DFT results

According to optB88-vdW, ReMoSSe$_{3}$ (No. 156) (remark: doubtful: it includes the strain energy of another functional's geometry) has a formation energy of -0.45 eV per atom.
According to PET-OMAD-S (machine-learned potential), Ge$_{3}$C (No. 160) (remark: without LO-TO splitting) has a highest zone-center phonon frequency of 612 cm⁻¹.
At the evGW0@r2SCAN level, NaHgSbSe$_{4}$ (No. 82) (on the lattice of NaHgSbS4) shows a calculated smallest direct gap of 2.375 eV.
According to HISS, Ta$_{3}$W$_{2}$Rh (No. 123) has a calculated band gap of 0.00 eV.
At the mBEEF level, Ruddlesden-Popper dibarium stannate (-1% uniaxial strain along [001]) shows an energy relative to the unstrained cell of 0.455 meV/atom and a uniaxial stress, positive in tension of -1.514 GPa.
In experiments on unstrained LaNbO4 (C2/c), the volume is 13.95 Å³/atom (diffraction). At the HISS level, LaNbO4 (I41/a) (+1.6% biaxial strain in the (001) plane) shows a volume of 14.2 Å³ per atom.
According to HSE06+D3(BJ), ordered InSe$_{0.75}$S$_{0.25}$ (No. 160) (at 1.5 GPa) has a volume of 26.3 Å³ per atom.
At the vdW-DF-cx level, CdHgZn$_{2}$Te$_{4}$ (No. 111) shows a lowest optical phonon at the zone centre (negative if imaginary) of 29.60 cm⁻¹.
According to optB86b-vdW, Rh$_{5}$Co (No. 123) has a net magnetic moment of 0.00 μB per atom.
According to r2SCAN, Ta$_{3}$In (No. 223) (at 6 GPa) (remark: doubtful) has a lowest optical phonon at the zone centre (negative if imaginary) of 72.51 cm⁻¹.
At the PBEsol level, Cd$_{4}$S$_{2}$SeTe (No. 38) (remark: without LO-TO splitting) shows a highest zone-center phonon frequency of 264 cm⁻¹.
According to PBEsol+DMFT, PtNi (R-3m) has a largest lasting moment of a d shell in the paramagnet of 0.522 μB, a largest instantaneous moment of a d shell of 1.054 μB and a mass enhancement of the quasiparticles of 2.393.
According to HSE06, CsZnInCl6 (P312) has a formation energy of -1.48 eV per atom.
According to TASK, CuAlSnS4 (I-4) has a calculated band gap of 1.99 eV.
According to r2SCAN+D3(BJ), GaBNAs (No. 187) (at 1 GPa) has a volume of 15.5 Å³ per atom.
According to r2SCAN, Na$_{2}$TlInF$_{6}$ (No. 146) (remark: doubtful) has a hole mass (harmonic mean over directions) of 3.351 m_e.
According to r2SCAN+D3(BJ), Ta$_{3}$Nb$_{4}$ (No. 139) (+1.5% biaxial strain in the (110) plane) has a volume of 17.9 Å³ per atom.
According to PBEsol, CaB$_{2}$C$_{2}$ (No. 140) has a bulk modulus of 141 GPa.
According to PBEsol, Nb$_{5}$Cu (No. 65) has an elastic Debye temperature of 327.0 K.
According to r2SCAN, BeZnTe$_{2}$ (No. 31) (+2.4% uniaxial strain along [001], other dimensions held) has an energy relative to the unstrained cell of 3.802 meV/atom and a uniaxial stress, positive in tension of 1.968 GPa.
In experiments on unstrained ZnS (β, F-43m), the band gap is 3.6 eV (0 K). At the HSE12s level, 15R-zinc monosulfide (+3.6% uniaxial strain along [11-20]) shows a calculated smallest direct gap of 3.457 eV.
According to PBEsol, Ga3Al2BAs6 (P3m1) (+1.6% biaxial strain in the (0001) plane) (remark: without LO-TO splitting) has a highest zone-center phonon frequency of 615 cm⁻¹.
According to mBEEF, ScGaAl$_{2}$N$_{4}$ (No. 6) (at 4 GPa) has a volume of 11.3 Å³ per atom.
At the LDA level, CsPN$_{2}$ (No. 227) shows a calculated band gap of 3.13 eV.
At the PBEsol level, Ba$_{2}$AlBiO$_{6}$ (No. 148) (on the lattice of Ba2ScBiO6) shows a mean distance to the nearest neighbour of 2.210 Å and a mean distance from the Al site to its 6 nearest neighbours of 2.005 Å.
At the LDA level, Hf2Sn2Se5S3 (Cm) (remark: doubtful: it includes the strain energy of another functional's geometry) shows an energy of mixing from HfSnS4 and HfSnSe4 in the P3m1 structure of -4.137 meV/atom.
At the PBEsol+D3 level, SiBr3 (R-3) shows a lowest optical phonon at the zone centre (negative if imaginary) of 33.78 cm⁻¹.
At the PBEsol level, ScZrZn$_{2}$ (No. 38) shows a density of 6.066 g/cm³, a mean distance to the nearest neighbour of 2.706 Å, a lattice constant a of 4.210 Å, a lattice constant b of 3.269 Å, a lattice constant c of 10.62 Å and a mean distance from the Sc site to its 13 nearest neighbours of 3.052 Å.
According to PET-MAD-S 1.6 (machine-learned potential), stannite CuZn$_{2}$InS$_{4}$ has a lowest optical phonon at the zone centre (negative if imaginary) of 77.10 cm⁻¹.
According to HSE06, Na2TaBiO6 (R3) (+0.8% biaxial strain in the (10-10) plane) has a calculated band gap of 2.63 eV.
According to vdW-DF-cx, magnesium germanium diarsenide (MgGeAs$_{2}$) (No. 33) has a mean electron effective mass of 0.07 electron masses.
At the SevenNet-0 (machine-learned potential) level, MgHfIrAl (F-43m) shows a bulk modulus of 132 GPa.